DFT results

the Ba-Ca-Pd compound BaCaPd [P2$_{1}$/m] was studied in r2SCAN, where its width of hyperbolic range equals 0.00 eV and its mean interband ε2 from 800 to 2500 nm equals 31. Within r2SCAN, BaCuRuF7 [Cc] is found to have a site moments (Cu) of 0.72 μB and a site moments (Ru) of 0.66 μB. the La-Zn-Sn compound LaZnSn [P$\bar{6}$m2] was studied in r2SCAN, where its interband ε2 (0.5 eV) equals 1.6, its interband ε2 (0.75 eV) equals 2.8, its interband ε2 (1 eV) equals 9.5, its interband ε2 (1.25 eV) equals 19, its interband ε2 (1.5 eV) equals 34 and its interband ε2 (2 eV) equals 12. the strontium aluminum uranium sulfide Sr$_{2}$AlUS$_{6}$ [P2$_{1}$/c] was studied in r2SCAN, where its mean electron mass equals 2.10 m_e. Pt2SnSe3 [P-3m1] was studied in r2SCAN, where its interband ε2 (0.5 eV) equals 61, its interband ε2 (0.75 eV) equals 45, its interband ε2 (1 eV) equals 34, its interband ε2 (1.25 eV) equals 18, its interband ε2 (1.5 eV) equals 14 and its interband ε2 (2 eV) equals 17. Tc$_{2}$Cl$_{8}$F [C2/m] was studied in r²SCAN+rVV10, where its mean Bader charge (Tc) equals 1.83 e, its mean Bader charge (Cl) equals -0.37 e and its mean Bader charge (F) equals -0.67 e. the yttrium bismuth sulfide Y$_{3}$BiS$_{6}$ [P2$_{1}$/m] was studied in r²SCAN shifted to the HSE06 gap with spin–orbit coupling, where its refractive index at long wavelengths equals 2.78, its electronic permittivity equals 7.71, its refractive index at 589 nm equals 3.22, its birefringence at long wavelengths equals 0.080, its birefringence at 589 nm equals 0.180 and its onset of direct absorption at 1 per μm equals 2.14 eV. Fe$_{8}$Ge$_{2}$B$_{3}$ [Pmmn] was studied in r2SCAN, where its mean Bader basin volume (Fe) equals 10.2 Å³, its mean Bader basin volume (Ge) equals 15.1 Å³ and its mean Bader basin volume (B) equals 7.7 Å³. the francium sodium iodide FrNa$_{4}$I$_{5}$ [C2/m] was studied in r²SCAN+rVV10, where its volume equals 38.4 Å³/atom. Cs$_{2}$Sb$_{2}$B$_{2}$O$_{7}$ [P$\bar{3}$m1] was studied in r2SCAN, where its nearest neighbours (B–O) equals 1.44 Å, its nearest neighbours (Sb–O) equals 1.96 Å and its nearest neighbours (Cs–O) equals 2.99 Å. Fr2RuCl6 [Fm-3m] was studied in r²SCAN+rVV10, where its nearest neighbours (Ru–Cl) equals 2.34 Å and its nearest neighbours (Fr–Cl) equals 3.64 Å. Within r2SCAN, the Ca-Au-Al compound Ca$_{3}$Au$_{3}$Al$_{8}$ [C2/m] is found to have a nearest neighbours (Au–Al) of 2.58 Å, a nearest neighbours (Al–Al) of 2.67 Å, a nearest neighbours (Ca–Al) of 3.05 Å and a nearest neighbours (Ca–Au) of 3.17 Å. Within r2SCAN, the Co-Ir-Pd compound CoIr$_{2}$Pd [R$\bar{3}$m] is found to have a colour CIELAB (L*) of 89, a colour CIELAB (a*) of 2, a colour CIELAB (b*) of 4 and a colour CIELAB (C*) of 4. Within r2SCAN, the 119Sn Mössbauer spectrum of Pd-Sn-Bi compound Pd$_{8}$Sn$_{2}$Bi [C2/m] is found to have an isomer shift against CaSnO3 or SnO2 (Sn) of 1.57 mm/s, a quadrupole splitting (Sn) of -0.82 mm/s, a field gradient Vzz (Sn) of 9.12 ×10²¹ V/m² and a field gradient's asymmetry (Sn) of 0.74. Within HSE06, the sodium yttrium bromide NaYBr$_{4}$ [P2/m] is found to have a computed least direct gap of 4.40 eV, a computed band gap with spin-orbit coupling of 4.27 eV and a computed least direct gap with spin-orbit coupling of 4.27 eV. Within r2SCAN, the barium calcium silicide BaCaSi$_{2}$ [Pmc2$_{1}$] is found to have an interband ε2 (0.5 eV) of 11, an interband ε2 (0.75 eV) of 13, an interband ε2 (1 eV) of 14, an interband ε2 (1.25 eV) of 12, an interband ε2 (1.5 eV) of 8.5 and an interband ε2 (2 eV) of 15. the Pt-Cu-Ga compound PtCuGa [C2/m] was studied in r2SCAN, where its states at the Fermi level per eV per atom of its element (Pt 5d) equals 0.25, its states at the Fermi level per eV per atom of its element (Cu 3d) equals 0.10, its states at the Fermi level per eV per atom of its element (Ga 4s) equals 0.058 and its states at the Fermi level per eV per atom of its element (Ga 4p) equals 0.26. In the lab, Gd (P63/mmc) shows a shear modulus of 22.3 GPa (low reliability), a Poisson's ratio of 0.259 (polycrystal, 295 K) and a bulk modulus of 38.3 GPa (measurement temperature between 1 and 300 K). In the lab, Gd (hcp, P63/mmc) shows a density of 7.89 g/cm³ (293 K). In the lab, Gd (hexagonal, P63/mmc) shows a Young's modulus of 54.8 GPa. Within r2SCAN, Gd [Fm-3m] is found to have a shear modulus of 18.5 GPa, a Young's modulus of 47.0 GPa, a Poisson ratio of 0.27, a density of 7.50 g/cm³, a hydrostatic bulk modulus of 34.0 GPa and a universal anisotropy index of 2.4. Within r²SCAN+rVV10, the silver indium aluminum selenide AgInAlSe$_{4}$ [I$\bar{4}$] is found to have an energy of formation of -0.55 eV/atom. Within r2SCAN, the titanium indium boride Ti$_{3}$InB [Pm$\bar{3}$m] is found to have a reflectance (450 nm) of 54 %, a reflectance (550 nm) of 59 %, a reflectance (633 nm) of 52 % and a reflectance (650 nm) of 52 %. the Nb-W-Cr compound NbW$_{4}$Cr [P4/mmm] was studied in r2SCAN, where its electrons per atom (filled shells, Nb 4d) equals 4.3, its band centre from the Fermi level (filled shells, Nb 4d) equals -2.54 eV, its electrons per atom (filled shells, W 5d) equals 4.9, its band centre from the Fermi level (filled shells, W 5d) equals -2.83 eV, its electrons per atom (filled shells, Cr 3d) equals 5.2 and its band centre from the Fermi level (filled shells, Cr 3d) equals -2.19 eV. the potassium silver yttrium chloride K$_{2}$AgYCl$_{6}$ [P2$_{1}$/c] was studied in r²SCAN+rVV10, where its nearest neighbours (Y–Cl) equals 2.63 Å, its nearest neighbours (Ag–Cl) equals 2.69 Å and its nearest neighbours (K–Cl) equals 3.10 Å. Within r2SCAN, the Ba-La-Mg-In compound BaLa$_{2}$Mg$_{2}$In$_{2}$ [R$\bar{3}$m] is found to have a mean Bader basin volume (Ba) of 33.6 Å³, a mean Bader basin volume (La) of 30.0 Å³, a mean Bader basin volume (Mg) of 13.5 Å³ and a mean Bader basin volume (In) of 55.4 Å³. Within r2SCAN, the Y-Pd-Au compound YPd$_{6}$Au$_{6}$ [Immm] is found to have an absorption of a small sphere in water (400 to 700 nm) of 20 μm²/μm³ and an absorption of a small sphere in water (700 to 1350 nm) of 5.7 μm²/μm³.